Computed values

At the DFT-r2SCAN level, Ti3W3C4 (P3m1) shows a calculated E_g of 0.0 eV.
At the optPBE-vdW level, Pt8SbP2 (C2/m) shows a calculated E_g of 0.0 eV.
According to MVS, Ba3Sc2HfO9 (P-3m1) has a calculated E_g of 0.0 eV.
According to rev-vdW-DF2, tetrafluorogermane (C2/c) has a calculated E_g of 5.4 eV.
At the r2SCAN50 level, Ba2OHI (P-1) (P-1 configuration, 43% heteroatomic pairs) shows a calculated E_g of 6.8 eV.
At the HSE06+D3 level, zinc gallium sulfide (P-3m1) shows a calculated E_g of 1.6 eV.
At the DFT-r2SCAN level, NbB4 (Immm) shows a calculated E_g of 0.0 eV.
According to TPSSh, BaIn2O4 (P2_1/m) (+1.6% (100) biaxial strain, out-of-plane dimension fixed) has a calculated E_g of 3.1 eV. As measured, unstrained BaIn2O4 (monoclinic, P21/c) has a band gap of 2.8 eV (powder, diffuse reflectance).